Compound  Space group  Method  Average volume per atom [Å³/atom]  measured
Au6InSb  P-6m2  MS1  18  -
Cd₅STe₃Se  Pm, No. 6  Stillinger-Weber (force field)  31  -
Au₇Pd₂  P3̄1m, No. 162  rMS-RPBEl  17  -
MgCN₂  R3̄m, No. 166  vdW-DF2  11  -
Sc2Fe2CSn2  C2/m  PET-OMat-S (machine-learned potential)  17  -
WTaN₂  Cmc2₁, No. 36  GGA-PBEsol  10  -
Hf2Ge  I4/mcm  PET-OMAD-S (machine-learned potential)  19  -
PdCo₂La₆  P3̄1m, No. 162  PET-OMat-S (machine-learned potential)  33  -
CuCo₄Sc₅  P4/mmm, No. 123  SevenNet-l3i5 (machine-learned potential)  16  -
NiAgO₂  C2/c, No. 15  GGA-PBEsol  11  NiAgO2 (R-3m): volume 11.45 Å³/atom (diffraction)
Sn₄Pt₃  C2/m, No. 12  r2SCAN+SOC  21  -
Zn2SiO4  I-42m  GGA-PBEsol  12  Zn2SiO4 (R-3): volume 12.42 Å³/atom (diffraction)
Hg₂Cd₃Se₂S₃  Imm2, No. 44  GGA-PBEsol  26  -
Cd₂Zn₂Pt₄La₃  Imm2, No. 44  r²SCAN  22  -
ZnCo₂ZrHf  Imm2, No. 44  r²SCAN  15  -
NbHf₄N₅  I4/m, No. 87  GGA-PBEsol  11  -